Calculations on Mn2P2O7 (manganese pyrophosphate) in No. 12 (initial space group C2/m) with PBEsol yield a calculated band gap of 1.51 eV.
With WC, we obtain for wurtzite ZnO in P63mc (+3% biaxial strain in the (0001) plane) a strain energy of 12.09 meV per atom and an average in-plane stress (tensile positive) of 5.526 GPa.
Calculations on MgS (magnesium sulfide) in No. 186 (under biaxial strain of -1.5% in the (11-20) plane) with PET-MAD-S 1.6+D3(BJ) (machine-learned potential) yield a strain energy of 2.642 meV per atom and an average in-plane stress (tensile positive) of -1.201 GPa.
Calculations on AgScSe2 in P4/mmm with PW91 yield a ΔEf of -0.96 eV/atom.
Measurements on LuPO4 (I41/amd) find a formation enthalpy of -1956 kJ/mol, or -3.378 eV/atom (powder, 298.15 K, oxide-melt solution calorimetry). With PBEsol, we obtain for LuPO4 (lutetium phosphate) in No. 180 a ΔEf of -3.04 eV/atom.
Calculations on Si2Ge2C in No. 8 with PBE yield an average volume per atom of 17.1 Å^3/atom.
With optB86b-vdW, we obtain for CsCl-type AgLi in Pm-3m a near-Fermi-level density of states (DOS, window half-width ≈ 0.2 eV) of 0.292 states/eV per atom and an average band velocity magnitude at EF of 9.237 10⁵ m/s.
With r2SCAN, we obtain for La4LuSc3O12 in P-1 (+2% uniaxial strain along [001], other dimensions held) a strain energy of 3.607 meV per atom and a uniaxial stress (tension positive) of 4.569 GPa.